First-principles data

crystal  symmetry  system  method  volume [Å³/atom]  measured
boron subarsenide  Cmcm, no. 63  -  r²SCAN+rVV10  9.2  -
Sn$_3$Zn$_2$Pd$_8$Ti$_3$  Pm$\bar{3}$m, no. 221  -  r²SCAN  16.0  -
PbGe$_3$Se$_4$  Pm$\bar{3}$m, no. 221  -  r²SCAN+rVV10  23.9  -
alpha-titanium sesquioxide  -  -  HSE06  10.5  volume = 10.44 Å³/atom (diffraction)
ZrBi$_2$O$_5$  P1, no. 1  -  r²SCAN+rVV10  15.3  -
AlMnSi$_2$  P2$_1$/m, no. 11  -  r²SCAN  15.4  -
MoCu$_2$Te$_4$  P3m1, no. 156  NSP calculation  r²SCAN+rVV10  24.6  -
Fe$_3$AsO$_6$  Cm, no. 8  -  r²SCAN+U  15.0  -
NbScO$_3$  R$\bar{3}$, no. 148  -  r²SCAN  12.4  -
ordered AlSe$_{0.5}$S$_{1.5}$  P$\bar{1}$, no. 2  NSP calculation  r²SCAN+rVV10  21.8  -
SrTeF$_6$  P4/nmm, no. 129  -  r²SCAN  15.2  -
Gd$_2$CaO$_4$  Fd$\bar{3}$m, no. 227  -  r²SCAN  16.5  -